[HSE06@PBE] Mg3CdO4 [#8]: calculated energy band gap = 2.84 eV
[PBE0] HfTi2VO8 [#8]: calculated energy band gap = 3.72 eV
[DFT-LDA] wurtzite SiGe [P63mc], +4.5% biaxial strain in the (0001) plane: calculated energy band gap = 0.00 eV; vs expt.: Si0.5Ge0.5 (alloy, amorphous): optical gap = 1.45 eV (film, hydrogenated a-Si,Ge:H, about 50 at.% Ge, glow discharge, Tauc plot)
[DFT (PBE)] Mg2CdZnO4 [#12]: calculated energy band gap = 0.78 eV
[PBE0@PBE] cubic perovskite CsCaF3: calculated energy band gap = 10.21 eV
[DFT-LDA] Al2PAs [#156], at p = 1.5 GPa: calculated energy band gap = 1.47 eV
[DFT-LDA] Cu2PdSn [Fm-3m]: calculated energy band gap = 0.00 eV
[HSE06@PBE] HfZrS2Se2 [P3m1]: calculated energy band gap = 1.30 eV
[DFT (PBE)] β-Si3N4, +2.25% [0001] uniaxial strain: calculated energy band gap = 3.76 eV; vs expt.: unstrained Si3N4 (amorphous): band gap = 5.0 eV (approximate value)
[DFT (PBEsol)] Ti3Mn [Pm-3m]: calculated energy band gap = 0.00 eV
[DFT (PBEsol)] CsPbBr2I [#123], biaxially strained by +1.6% in the (100) plane: calculated energy band gap = 1.30 eV
[DFT-LDA] CuScAsCl [#160], cell parameters taken from CuAlAsCl: calculated energy band gap = 0.00 eV
[RPBE] cubic RbNiF3: calculated energy band gap = 1.47 eV
[B3LYP] Cd3ZnTe2Se2 [#35], +1.5% [010] uniaxial strain: calculated energy band gap = 1.86 eV
[LAK] WNb3O8 [#47]: calculated energy band gap = 0.00 eV
[optB88-vdW] orthorhombic ZnGeN2 [Pna21], +0.5% biaxial strain in the (001) plane: calculated energy band gap = 1.63 eV; vs expt.: unstrained ZnGeN2 (Pna21): band gap = 3.2 eV (powder, diffuse reflectance at room temperature)